Simulation summary

BKS (force field) run on fluorite-type SiO₂ finished: volume = 6.8 Å^3/atom; vs experimental value: SiO2 (P3121): volume 12.56 Å³/atom (diffraction)
AM05 run on tetragonal PdPtSi₂ (P4mm, #99) finished: volume = 14.0 Å^3/atom
PET-OMat-S (machine-learned potential) run on Sb7AlN4P4 (P3m1) finished: volume = 25.7 Å^3/atom
MACE-MPA-0 (machine-learned potential) run on rhombohedral Fe₃Pb₂ (R3̄m, #166) finished: volume = 18.4 Å^3/atom